{"formula": "Ba₃PbSbSe₂Br", "sg": "#71", "xc": "PBEsol", "enthalpy of formation [eV/atom]": -1.45}
{"formula": "Ac₂SH₄", "sg": "#166", "xc": "LDA", "electron band mass [m_0]": 0.56}
{"formula": "MgTi₂Rh₃", "sg": "#123", "xc": "PET-OMat-S (machine-learned potential)", "incompressibility [GPa]": 140}
{"formula": "BaIn2Ga2", "sg": "I4/mmm", "case": "+3.6% biaxial strain in the (110) plane, other dimensions held", "xc": "PET-MAD-S 1.6 (machine-learned potential)", "remark": "without LO-TO splitting", "highest phonon wavenumber at q = 0 (without LO–TO splitting) [cm^-1]": 171}
{"formula": "CuAsTe", "sg": "P-3m1", "xc": "optPBE-vdW", "enthalpy of formation [eV/atom]": 0.01}
{"formula": "ZnN6", "sg": "P21/c", "case": "+1.5% biaxial strain in the (100) plane", "xc": "r²SCAN+D3(BJ)", "V/N [Å³/atom]": 13.7}
{"formula": "SrLa2S2F4", "sg": "I4/mmm", "case": "-0.5% biaxial strain in the (001) plane", "xc": "HSE06", "remark": "without LO-TO splitting", "highest phonon wavenumber at q = 0 (without LO–TO splitting) [cm^-1]": 380}
{"formula": "ScNbMoGa", "sg": "#35", "xc": "HSE06", "V/N [Å³/atom]": 17.6}
{"formula": "AgAu2TeSe3Br", "sg": "Cm", "xc": "PBEsol", "V/N [Å³/atom]": 26.1}
{"formula": "LaSbO4", "sg": "C2/c", "xc": "HSE06", "computed E_gap [eV]": 4.45}
{"formula": "Mg₃CaO₄", "sg": "#47", "xc": "HSE06", "computed E_gap [eV]": 5.72}
{"formula": "TiCuPt", "sg": "#194", "xc": "LDA", "enthalpy of formation [eV/atom]": -0.55}
{"formula": "chalcopyrite ZnSnAs₂", "sg": "#122", "case": "(001)-plane biaxial strain: -0.5%", "xc": "PET-MAD-S 1.6 (machine-learned potential)", "remark": "without LO-TO splitting", "highest phonon wavenumber at q = 0 (without LO–TO splitting) [cm^-1]": 239}
{"formula": "B2 PdAl", "sg": "Pm-3m", "case": "-1.2% biaxial strain in the (001) plane", "xc": "PBEsol", "remark": "doubtful: the k-mesh, or the interpolation on it, may be too coarse", "strain energy [meV per atom]": 0.769, "mean in-plane stress σ_∥ (positive = tensile) [GPa]": -1.272}
{"formula": "IrF₃", "sg": "#167", "xc": "PET-OMAD-S (machine-learned potential)", "Hill shear modulus [GPa]": 27.33, "E_Hill [GPa]": 71.32, "C11 [GPa]": 87.96, "C12 [GPa]": 30.46, "C13 [GPa]": 56.80, "C33 [GPa]": 98.66}
{"formula": "Sr₂CuInO₃S", "sg": "#129", "case": "(001)-plane biaxial strain: +1.6%", "xc": "AM05", "V/N [Å³/atom]": 16.3}
{"formula": "trirutile ZnTa₂O₆", "case": "ε_[001] = +1.5%, uniaxial", "xc": "r2SCAN", "V/N [Å³/atom]": 11.5, "measured": "unstrained ZnTa2O6 (Pbcn): volume 11.32 Å³/atom (diffraction)"}
{"formula": "InGa₃N₃Sb", "sg": "#156", "xc": "PET-MAD-S 1.6 (machine-learned potential)", "remark": "without LO-TO splitting", "highest phonon wavenumber at q = 0 (without LO–TO splitting) [cm^-1]": 676}
{"formula": "Ti₂B", "sg": "#166", "xc": "SOGGA", "average DOS within approximately ±0.2 eV of the Fermi level [states/eV per atom]": 0.897, "average v_F [10⁵ m/s]": 2.410}
{"formula": "Ca₂LuS₃", "sg": "#164", "xc": "PET-OMat-S (machine-learned potential)", "remark": "without LO-TO splitting", "highest phonon wavenumber at q = 0 (without LO–TO splitting) [cm^-1]": 294}
{"formula": "SrPtSO₆", "sg": "#149", "xc": "BEEF-vdW", "C13 [GPa]": 54.45, "C33 [GPa]": 131.9, "C44 [GPa]": 40.96, "Poisson's ratio ν_H in the Hill approximation": 0.300, "longitudinal sound speed in the polycrystalline material [km/s]": 5.514, "transverse sound velocity v_t of the polycrystalline aggregate [km/s]": 2.945}
{"formula": "ZrGe₂O₆", "sg": "#162", "xc": "LDA", "remark": "without LO-TO splitting", "highest phonon wavenumber at q = 0 (without LO–TO splitting) [cm^-1]": 771}
{"formula": "VIrSn", "sg": "#216", "xc": "HSE06", "computed minimum vertical band gap [eV]": 1.725, "directional harmonic mean hole mass ⟨1/m_h*⟩⁻¹ [m_0]": 0.749}
{"formula": "Al5P2As2Bi", "sg": "R3m", "xc": "PET-OMat-S (machine-learned potential)", "incompressibility [GPa]": 63}
{"formula": "TiBr₂Cl", "sg": "#1", "xc": "rVV10", "remark": "without LO-TO splitting", "highest phonon wavenumber at q = 0 (without LO–TO splitting) [cm^-1]": 322}
{"formula": "In₄LaCd", "sg": "#123", "xc": "HSE06", "average DOS within approximately ±0.2 eV of the Fermi level [states/eV per atom]": 0.513}
{"formula": "CuTlTe2", "sg": "I-42d", "xc": "PBEsol", "V/N [Å³/atom]": 30.6}
{"formula": "CdAs2", "sg": "P-3m1", "xc": "LDA", "V/N [Å³/atom]": 20.8}
{"formula": "Ti₂PdAl₈", "sg": "#123", "xc": "SevenNet-0 (machine-learned potential)", "enthalpy of formation [eV/atom]": -0.50}
{"formula": "K₂Li₄BiSb", "sg": "#25", "case": "ε_[001] = -2.25%, uniaxial", "xc": "PBEsol", "strain energy [meV per atom]": 0.518, "longitudinal stress in uniaxial tension (+) or compression (−) [GPa]": -0.276}
{"formula": "SrAg₂Ga", "sg": "#166", "case": "ε_[11̄00] = +1.6%, uniaxial", "xc": "HSE06", "average DOS within approximately ±0.2 eV of the Fermi level [states/eV per atom]": 0.458, "average v_F [10⁵ m/s]": 7.211, "strain energy [meV per atom]": 2.284, "longitudinal stress in uniaxial tension (+) or compression (−) [GPa]": 1.607}
{"formula": "TaNbRu", "sg": "#107", "xc": "r²SCAN+SOC", "average DOS within approximately ±0.2 eV of the Fermi level [states/eV per atom]": 0.879, "average v_F [10⁵ m/s]": 3.789}